DFT results

PBEsol predicts that C11b niobium disilicide has a Debye temperature from elastic constants of 670.6 K. Measurements on NbSi2 (P6222) find a Debye temperature of 579 K (calorimetric, low-temperature specific heat).
PBEsol gives Ga₆P₂AsSb₃ [Pm, monoclinic] a Debye temperature from elastic constants of 298.5 K.
r2SCAN gives ordered InP₀.₈As₀.₂ [I4̄, tetragonal] a Debye temperature from elastic constants of 291.0 K.
optB88-vdW predicts that HfGeSi [Fdd2, orthorhombic] has a Debye temperature from elastic constants of 390.1 K.
PBE gives Ni₂SO [P4/mmm, tetragonal] (remark: doubtful) a Debye temperature from elastic constants of 408.5 K.
rev-vdW-DF2 predicts that nickel has a Debye temperature from elastic constants of 492.1 K. Measurements on it find a Debye temperature of 440 K (calorimetric, fit at T near theta/2).
MACE-MPA-0+D3(BJ) (machine-learned potential) predicts that monoclinic HfO2 [P21/c] has a Debye temperature from elastic constants of 438.7 K. Experimentally, HfO2 (P21/c) has a Debye temperature of 484 K (polycrystal, from elastic constants, from sonic-resonance elastic moduli).
PBEsol gives Hf₃Si₃N₈ [R3, rhombohedral] a Debye temperature from elastic constants of 467.7 K.
PBE gives ordered Sc₀.₅In₀.₂₅Ga₀.₂₅N [Cmmm, orthorhombic] a Debye temperature from elastic constants of 646.8 K.
PBE+D3 gives CuAu-I ordered InGaAs2 [P-4m2] (remark: doubtful) a Debye temperature from elastic constants of 264.0 K.
r2SCAN predicts that In₃AsSb₂ [Imm2, orthorhombic] has a Debye temperature from elastic constants of 215.2 K.
PBEsol gives rubidium trifluoromethoxide [P2₁/c, monoclinic] a Debye temperature from elastic constants of 181.3 K.
PBEsol predicts that Ni₃Zn [Pm3̄m, cubic] has a Debye temperature from elastic constants of 431.8 K.
PBEsol predicts that TiWN [P3m1, trigonal] has a Debye temperature from elastic constants of 515.2 K.
MACE-MPA-0 (machine-learned potential) predicts that In₅AlP₆ [Cm, monoclinic] has a Debye temperature from elastic constants of 306.6 K.
PET-OMat-S (machine-learned potential) gives MnGeS₂ [C2/m, monoclinic] a Debye temperature from elastic constants of 362.2 K.
PET-OMat-S (machine-learned potential) gives InGa₂PAs₂ [Imm2, orthorhombic] a Debye temperature from elastic constants of 301.3 K.
r2SCAN gives wurtzite cadmium selenide [P6₃mc, hexagonal] a Debye temperature from elastic constants of 179.6 K. Experiment gives it a Debye temperature of 181 K.
LDA predicts that cobalt [Fm3̄m, cubic] has a Debye temperature from elastic constants of 549.9 K. In experiments on Co (Fm-3m), the Debye temperature is 410 K (cubic).
GFN1-xTB (tight binding) predicts that In₃P₂As [Imm2, orthorhombic] has a Debye temperature from elastic constants of 227.5 K.
PBE predicts that In₂GaSb₃ [Imm2, orthorhombic] has a Debye temperature from elastic constants of 205.2 K.
r2SCAN predicts that ordered Cd₀.₅Mg₀.₅S₀.₅Se₀.₅ [Pmm2, orthorhombic] has a Debye temperature from elastic constants of 237.4 K.
PET-OMat-S (machine-learned potential) predicts that LiNiSSe [P3m1, trigonal] has a Debye temperature from elastic constants of 340.3 K.
PBEsol gives hexagonal diamond Sn [P63/mmc] a Debye temperature from elastic constants of 204.1 K. Measurements on Sn (I41/amd) find a Debye temperature of 200 K (low-temperature value).
PBE gives Ta₂Cu [P4/mmm, tetragonal] a Debye temperature from elastic constants of 245.4 K.
SevenNet-l3i5 (machine-learned potential) predicts that ordered Si₀.₅Ge₀.₅ [P6₃/mmc, hexagonal] has a Debye temperature from elastic constants of 281.4 K.
PBEsol gives ordered In₀.₇₅Al₀.₂₅Sb [Pmm2, orthorhombic] a Debye temperature from elastic constants of 209.5 K.
PET-OMat-S (machine-learned potential) gives ordered PbZr₀.₅Ti₀.₅O₃ [P4mm, tetragonal] a Debye temperature from elastic constants of 312.7 K.
MACE-MPA-0 (machine-learned potential) predicts that ordered Ge₁.₅Si₁.₅N₄ [Cc, monoclinic] has a Debye temperature from elastic constants of 722.3 K.
PBEsol gives bcc Fe [Im-3m] a Debye temperature from elastic constants of 521.8 K. In the lab, it shows a Debye temperature of 453 K (calorimetric, fit to whole heat capacity curve).
PET-MAD-S 1.6+D3(BJ) (machine-learned potential) predicts that ordered AlP₀.₈Sb₀.₁As₀.₁ [Pm, monoclinic] has a Debye temperature from elastic constants of 472.1 K.
PET-OMAD-S (machine-learned potential) predicts that InGaAsP [Pmm2] has a Debye temperature from elastic constants of 290.9 K.